First-principles data

Task: estimate the r²SCAN result for tetragonal europium diselenide (space group P4/nmm, No. 129).
Answer: magnetization M 2.12 μB/atom
Experiment gives EuSe2 (tetragonal, I4/mcm) a saturation moment per atom of 2.333 μB (single crystal, in a saturating field, 2 K, isothermal magnetisation).

Task: estimate the PBEsol result for a sheet of SnZnSe2 (strained +3.6% along both in-plane axes).
Answer: energy difference ΔE with respect to the unstrained lattice 19.27 meV per atom and mean normal membrane stress (tension positive) 2.480 N/m

Q: What does HSE06 give for tetragonal zinc silicate (space group I4/mmm, No. 139)?
A: The computed energy gap is 3.20 eV.
When Zn2SiO4 (willemite, R-3) is measured, the band gap is 5.4 eV.

Task: estimate the r²SCAN result for rhombohedral Y3VCo8 (space group R3m, No. 160) (remark: doubtful).
Answer: cell volume per atom 14.7 Å^3/atom

Task: estimate the PET-OMAD-S (machine-learned potential) result for La3AuN3 (space group P4/mmm) (+0.75% uniaxial strain along [100]).
Answer: cell volume per atom 18.4 Å^3/atom

Q: What does TASK give for rhombohedral InTlF6 (space group R-3, No. 148) (remark: doubtful)?
A: The hole effective mass m_h* harmonically averaged over directions is 2.075 mₑ.

Task: estimate the r²SCAN+rVV10+SOC result for monoclinic C6F4I2 (space group P2_1/c, No. 14) (under biaxial strain of -1% in the (001) plane).
Answer: hole effective mass m_h* harmonically averaged over directions 1.881 mₑ

Task: estimate the r²SCAN result for monoclinic Ca2CrSbO6 (space group C2/m, No. 12) (magnetic configuration: parallel).
Answer: maximum local spin moment 2.817 μ_B
As measured, Ca2CrSbO6 (P21/c) has an ordered moment of 2.564 μB (for Cr, 2 K, neutron powder diffraction).

Task: estimate the B3PW91 result for Cs3RhF6 (space group C2/m) (+1% uniaxial strain along [010]).
Answer: computed E_g (direct) 4.813 eV

Q: What does r²SCAN give for orthorhombic La5P4S (space group Immm, No. 71)?
A: The computed energy gap is 0.00 eV.

Task: estimate the SevenNet-0 (machine-learned potential) result for rhombohedral Mg3VRh4 (space group R-3m, No. 166).
Answer: isotropic shear modulus μ (Hill approximation) 47.40 GPa, E_Hill 129.8 GPa, stiffness matrix element C11 236.7 GPa, stiffness matrix element C12 125.3 GPa, stiffness matrix element C13 119.9 GPa and stiffness matrix element C33 285.2 GPa

Task: estimate the r²SCAN result for rhombohedral Mn3Fe2Co2 (space group R3m, No. 160) (under biaxial strain of -0.5% in the (0001) plane).
Answer: lattice parameter a 2.413 Å, cell parameter along the c axis 41.87 Å, volumetric mass density 9.306 g/cc, average nearest-neighbor distance 2.398 Å, shortest Fe nearest-neighbour distance 2.379 Å and longest Fe bond length in the first coordination shell 2.478 Å